Simulation summary

Compound; Symmetry; Case; Method; Remark; Result; experiment
PdAuSn8; C222, No. 21; +0.8% uniaxial deformation along [010]; PET-MAD-S 1.6 (machine-learned potential); -; volume per atom 24.9 Å^3/atom; -
GeSe; Pnma, No. 62; with the lattice vectors of GeS; HSE06; doubtful: the step to a band edge, which was taken from another method's bands, may not hold here; calculated direct gap Eg,dir 0.776 eV; unstrained GeSe (Pnma): smallest direct gap 1.15 eV (single crystal, room-temperature absorption)
Li6LaYBi4; P2/m, No. 10; -; SevenNet-0+D3(BJ) (machine-learned potential); -; lowest ω_opt(Γ) (< 0 if imaginary) 27.89 cm-1; -
InGa5Al2S8; P3m1, No. 156; with the lattice vectors of InGa5Al2Se8; PBE0@PBE; -; calculated band gap 2.14 eV; -
MgZnO2; R3m; -; revPBE; -; calculated band gap 1.92 eV; MgZnO2 (alloy, P63mc): band gap 4.5 eV (film)
BiInSe3; -; 2D slab, uniaxially strained in-plane by +1.2%, normal to a shortest lattice vector; LDA; -; calculated direct gap Eg,dir 0.618 eV; -
1T-VTe2; -; with the lattice vectors of PtTe2; LDA; doubtful; mean Fermi velocity ⟨vF⟩ 2.495 10⁵ m/s; -
gray antimony (Sb); -; -1.2% biaxial strain parallel to (0001); PBE+D3; -; volume per atom 31.1 Å^3/atom; unstrained Sb (R-3m): volume 30.20 Å³/atom (diffraction)
ordered InP0.5As0.5; P-4m2, No. 115; -; PBE+D3(BJ); -; volume per atom 27.2 Å^3/atom; -
6H-ZnS; -; input structure: variant 1 in space group P63mc; PBEsol; -; "single-crystal elastic constant C33 144.6 GPa; single-crystal elastic constant C44 29.57 GPa"; -
Ti3CN2; P-3m1, No. 164; +1.5% biaxial strain parallel to (11-20); PET-OMAD-S (machine-learned potential); -; volume per atom 9.7 Å^3/atom; -
YSc2AlN4; I-4m2, No. 119; +0.75% uniaxial deformation along [100]; SevenNet-0+D3(BJ) (machine-learned potential); -; volume per atom 11.6 Å^3/atom; -